BiCuW2O8 (P-1): theory against experiment

### Direct gap
| source | value | notes |
|---|---|---|
| DFT-r2SCAN | 1.43 eV | calculated |
| DFT-PBE | 1.35 eV | calculated |
| DFT-HSE06 | 2.44 eV | calculated |
| lab | 1.97 eV | smallest direct gap, triclinic, powder, steady-state photoluminescence |
| lab | 1.95 eV | smallest direct gap, triclinic, powder, UV-vis absorption |